{"formula": "tetragonal Ni2MgO4", "sg": "I41/amd", "xc": "PBE+U", "volume [Å³/atom]": 10.3}
{"formula": "Al3InSb2As2", "sg": "Pmm2", "xc": "SCAN", "computed band gap [eV]": 0.70}
{"formula": "trigonal ordered Zn0.5Cd0.5Se0.5Te0.5", "sg": "P3m1", "xc": "LDA", "volume [Å³/atom]": 27.4}
{"formula": "Ba3MnNb2O9", "sg": "P-3m1", "xc": "r²SCAN", "largest spin moment on one atom [μB]": 4.490, "measured": "ordered moment = 4.91 μB (for Mn, 1.5 K, neutron powder diffraction)"}
{"formula": "cubic In3Lu", "sg": "Pm-3m", "case": "-2.4% (001) biaxial strain", "xc": "LDA", "density of states within about 0.2 eV of the Fermi level [states/eV per atom]": 0.419}
{"formula": "trigonal ordered HgS0.5Te0.5", "sg": "P3m1", "case": "+1% (0001) biaxial strain", "xc": "WC", "energy relative to the unstrained cell [meV/atom]": 1.158, "mean in-plane stress, positive in tension [GPa]": 0.740}
{"formula": "MgCdSn2O6", "sg": "R3", "case": "+1% biaxial strain in the (0001) plane", "xc": "r²SCAN", "computed smallest direct gap [eV]": 2.366}
{"formula": "monoclinic Al4Cu3", "sg": "C2/m", "xc": "PBEsol", "volume [Å³/atom]": 14.7}
{"formula": "rhombohedral PbSi3CGe3", "sg": "R3m", "case": "at 6 GPa", "xc": "PBE", "volume [Å³/atom]": 19.2}
{"formula": "orthorhombic ZnSiO3", "sg": "Ibam", "case": "under uniaxial strain of +0.5% in the [010] direction", "xc": "PBEsol", "longest distance from O to its first shell of neighbours [Å]": 1.633, "mean transverse strain [%]": -0.206}
{"formula": "rhombohedral Al7Cu", "sg": "R-3m", "xc": "PBE", "density of states within about 0.2 eV of the Fermi level [states/eV per atom]": 0.373}
{"formula": "orthorhombic LiC", "sg": "Immm", "case": "+2.4% equibiaxial strain in (001), other strain components zero", "xc": "PBEsol", "remark": "without LO-TO splitting", "top optical phonon [cm-1]": 1869, "measured": "unstrained LiC (Immm): highest zone-centre phonon = 1872 cm⁻¹ (powder, Raman at room temperature)"}